Computed values

SevenNet-0 (machine-learned potential) gives orthorhombic NbAlO4 [Imm2, No. 44] a volume of 17.2 Å³ per atom.
rev-vdW-DF2 predicts that monoclinic ordered GeS0.25Se0.5Te0.25 [Pm, No. 6] (-0.5% uniaxial deformation along [010]) has a volume of 24.1 Å³ per atom.
PBE+D3(BJ) gives trigonal ZrGeS3Se [P3m1, No. 156] a volume of 21.2 Å³ per atom.
SevenNet-0 (machine-learned potential) predicts that rock-salt InN (under biaxial strain of -0.75% in the (001) plane) has a volume of 13.0 Å³ per atom. As measured, unstrained InN (P63mc) has a volume of 15.39 Å³/atom (diffraction).
PET-OMat-S+D3(BJ) (machine-learned potential) predicts that alpha-Mg2SiO4 has a volume of 10.4 Å³ per atom. Measurements on it find a volume of 10.37 Å³/atom (diffraction).
DFT (PBEsol) gives Ca2AuN [Fm-3m] (at 5 GPa) a volume of 17.4 Å³ per atom. Experimentally, Ca2AuN (Cmcm) at ambient pressure has a volume of 19.89 Å³/atom (diffraction).
DFT (PBE) gives orthorhombic ordered Sn0.5Ge0.25Si0.25O2 [Pmmm, No. 47] a volume of 10.8 Å³ per atom.
PET-OMat-S (machine-learned potential) gives RuIr3Si8 [C2/m] a volume of 15.6 Å³ per atom.
DFT (PBE) predicts that tetragonal ordered Sc0.5Al0.5N [P4/mmm, No. 123] (under biaxial strain of +3% in the (100) plane) has a volume of 10.7 Å³ per atom.
DFT (PBEsol) predicts that rhombohedral ordered HgS0.2Se0.8 [R3m, No. 160] (-2% uniaxial deformation along [0001]) has a volume of 28.1 Å³ per atom.
DFT-LDA predicts that trigonal Hg6S3SeTe2 [P3m1, No. 156] has a volume of 28.0 Å³ per atom.
DFT (PBE) predicts that RuIr [Pm-3m] has a volume of 14.8 Å³ per atom.
DFT (PBE) predicts that orthorhombic WHfO5 [Pmn21, No. 31] (-2.4% uniaxial deformation along [100]) has a volume of 14.4 Å³ per atom.
DFT (PBEsol) gives orthorhombic ordered Zr0.5Ti0.5GeSi [F222, No. 22] a volume of 16.0 Å³ per atom.
DFT (PBEsol) predicts that TaNbCo6 [P4/mmm] (+1.6% biaxial strain in the (001) plane) has a volume of 11.8 Å³ per atom.
SCAN predicts that cubic PbF2 [Fm-3m, No. 225] (under biaxial strain of +2.4% in the (001) plane) has a volume of 17.1 Å³ per atom. As measured, unstrained PbF2 (Fm-3m) has a volume of 17.38 Å³/atom (diffraction).
MACE-MPA-0 (machine-learned potential) gives orthorhombic CuNi3 [Cmmm, No. 65] a volume of 11.2 Å³ per atom.
PET-OMAD-S (machine-learned potential) gives AgIn2Sn2 [I4/mmm] a volume of 23.8 Å³ per atom.
DFT (PBE) predicts that Co6Nb7 mu phase has a volume of 14.3 Å³ per atom.
vdW-DF-cx gives tetragonal IrLuKO4 [I4mm, No. 107] a volume of 12.9 Å³ per atom.
DFT (PBEsol) predicts that tetragonal Ti2ScKO6 [I-42m, No. 121] (P = 6 GPa) has a volume of 10.6 Å³ per atom.
DFT (PBE) predicts that trigonal InAg [P-3m1, No. 164] (under biaxial strain of +2% in the (0001) plane) has a volume of 22.4 Å³ per atom.
DFT (PBEsol) gives InMnO3 [P63/mmc] (-2.4% biaxial strain in the (0001) plane) (remark: not the ground state) a volume of 11.2 Å³ per atom.
PET-OMAD-S (machine-learned potential) gives AlB2-type VB2 [P6/mmm] a volume of 7.7 Å³ per atom. When VB2 (P6/mmm) is measured, the volume is 7.82 Å³/atom (diffraction).